Simulation summary

| crystal | space group | case | theory | remark | calculated min. direct gap [eV] | lab value |
|---|---|---|---|---|---|---|
| ordered Hf0.75Ti0.25S2 | - | 2D sheet, both in-plane lattice constants changed by +1% | HSE06+D3(BJ) | - | 1.549 | - |
| Si2GeO6 | C2 | - | HSE06@PBE | - | 6.962 | - |
| ordered CdTe0.5Se0.5 | Cm | +1.5% uniaxial deformation along [010] | HSE06@PBE | - | 1.145 | - |
| Mg2ZnO3 | C2/m | -1% biaxial strain parallel to (001) | PBE0@PBE | - | 5.766 | - |
| AlTaO4 | Pbcn | under biaxial strain of -3% in the (100) plane, other dimensions fixed | HSE06@PBE | - | 5.561 | - |
| Sb2SeTe2 | R3m | +1.6% biaxial strain in the (0001) plane | GW (G0W0@PBEsol) | doubtful: the gap is so narrow that the bands may be crossed or inverted | 0.112 | unstrained Sb2SeTe2 (R-3m): band gap = 0.34 eV (296 K, optical transmission) |
| ordered Mg0.5Hg0.5I2 | P-4m2 | - | HSE06@PBE | - | 2.693 | - |
| vacancy-ordered double perovskite Cs2PtCl6 | Fm-3m | - | WC | - | 1.982 | optical gap = 2.16 eV (powder) |
| KNbF6 | P4_2/mcm | - | DFT (PBE) | - | 5.336 | - |
| ZrSiO4 | I41/amd | -1.5% uniaxial strain along [110] | PBE0@PBE | - | 7.825 | - |
| ordered Cd0.5Zn0.5S0.5Se0.5 | Pmm2 | +2.25% biaxial strain parallel to (100) | HSE06@PBE | - | 1.661 | Cd0.5Zn0.5S0.5Se0.5 (wurtzite, P63mc): band gap = 2.45 eV (film, 300 K, optical transmission) |
| ordered W0.5Mo0.5SeTe | P3m1 | -1.5% biaxial strain parallel to (0001) | PBE+D3(BJ) | - | 1.240 | - |
| 15R-SiC | - | - | PBE0 | - | 5.028 | SiC (3C, F-43m): smallest direct gap = 6.0 eV (298 K) |
| ordered Mg0.5Cd0.5SnO3 | R3 | +1% biaxial strain parallel to (0001) | WC | - | 1.727 | - |
| chalcopyrite AgAlTe2 | - | +3% uniaxial deformation along [100] | hybrid DFT (HSE06) | - | 2.063 | unstrained AgAlTe2 (chalcopyrite, I-42d): band gap = 2.27 eV (direct) |
| CsAgO | I4/mmm | +1.5% uniaxial deformation along [100] | DFT (PBE) | - | 1.533 | - |
| ordered Hf0.5Zr0.25Ti0.25O2 | C222 | +1.2% biaxial strain parallel to (001) | HSE06+D3(BJ)-ATM | - | 4.647 | - |
| cubic perovskite AlBiO3 | Pm-3m | - | DFT (PBE) | - | 1.983 | - |
| MgTe | P6_3/mmc | - | GW (G0W0@PBE) | - | 1.619 | MgTe (F-43m): band gap = 3.6 eV |
| GaAl2N3 | Cm | +1% biaxial strain in the (001) plane | DFT (PBE) | - | 3.033 | GaAl2N3 (alloy, P63mc): band gap = 4.87 eV (film, optical transmittance and reflectance) |
| rock-salt NaCl | - | - | GW (G0W0@PBE) | - | 8.165 | band gap = 8.5 eV (NaCl type) |
| rock-salt RbCl | Fm-3m | +3% biaxial strain parallel to (001) | hybrid DFT (HSE06) | - | 6.070 | unstrained RbCl (rocksalt, Fm-3m): band gap = 8.2 eV (80 K, direct, Γ15(3/2)-Γ1 interband threshold, optical absorption) |
| SnTi3Se8 | P-4 | - | DFT (LDA) | - | 0.806 | - |
| ZrTiS4 | P-3m1 | +1% biaxial strain in the (0001) plane | DFT (r2SCAN) | - | 0.428 | - |